Calculated properties

PET-OMat-S+D3(BJ) (machine-learned potential) gives the (11-20) face of trigonal ordered Hg<sub>0.5</sub>Zn<sub>0.5</sub>O [P3m1] (slab thickness = 5.0 Å) a surface energy γ of 0.61 J/m^2.
GLLB-SC gives rhombohedral ordered SnGe<sub>0.5</sub>Si<sub>1.5</sub>N<sub>4</sub> [R3m] a harmonic mean of the directional hole effective masses of 1.572 m₀.
GGA-PBEsol predicts that triclinic SnCuF<sub>6</sub> [P-1] has a largest single-site spin moment (m<sub>max</sub>) of 0.742 Bohr magnetons.
GGA-PBEsol predicts that lautite (CuAsS) has an electronic density of states near the Fermi level (within about 0.4 eV) of 0.087 states/eV per atom.
GGA-PBE gives the (010) face of orthorhombic MoGeO<sub>4</sub> [Cmmm] (slab thickness = 6.7 Å) (remark: not the ground state) a nearest-neighbor distance averaged over all atoms of 1.890 Å, a slab thickness between the outermost nuclei of 6.343 Å and a minimum distance between any two atoms of 1.830 Å.
EAM (force field) gives monoclinic PdAg<sub>3</sub>Co<sub>10</sub> [Pm] a shear modulus (VRH average) of 53.77 GPa, an isotropic Young's modulus in the Voigt–Reuss–Hill (VRH) scheme of 145.2 GPa, an ω<sub>max</sub>(Γ) of the simulation cell of 290.6 1/cm, a formation energy referenced to the R-3m phases of Co<sub>5</sub>Pd<sub>2</sub> and Co<sub>5</sub>Ag<sub>2</sub> of 6.462 meV atom⁻¹, a VRH Poisson's ratio of 0.350 and a polycrystalline longitudinal sound velocity of 4.981 km s⁻¹.
GGA-PBEsol predicts that rhombohedral BiSc<sub>2</sub>LaO<sub>6</sub> [R3] has an enthalpy of formation of -3.04 eV per atom.
rev-vdW-DF2 gives a two-dimensional (2D) nanosheet of rhombohedral GeSb<sub>2</sub>Se<sub>2</sub>Te<sub>2</sub> [R3m] (1-layer) a nearest-neighbor distance averaged over all atoms of 2.880 Å, a thickness d from the bottommost to the topmost atom of 10.52 Å and a unit-cell parameter a of 4.124 Å.
PET-MAD-S 1.6+D3(BJ) (machine-learned potential) gives Ga2TeSe [R3m] a volume of 27.3 Å³ per atom.
r2SCAN meta-GGA gives the (100) face of orthorhombic WHfO<sub>4</sub> [Cmmm] (slab thickness = 13.5 Å) an electronic density of states near the Fermi level (within about 0.2 eV) of 0.304 states/eV per atom.
revPBE predicts that the (001) face of tetragonal AlZr<sub>2</sub>N<sub>3</sub> [I4/mmm] (slab thickness = 20.0 Å) has an electron work function of 0.64 eV.
MACE-MPA-0 (machine-learned potential) predicts that orthorhombic aluminum oxide (Al<sub>2</sub>O<sub>3</sub>) [Pnnm] has a volume of 13.9 Å³ per atom. As measured, Al2O3 (R-3c) has a volume of 8.50 Å³/atom (diffraction).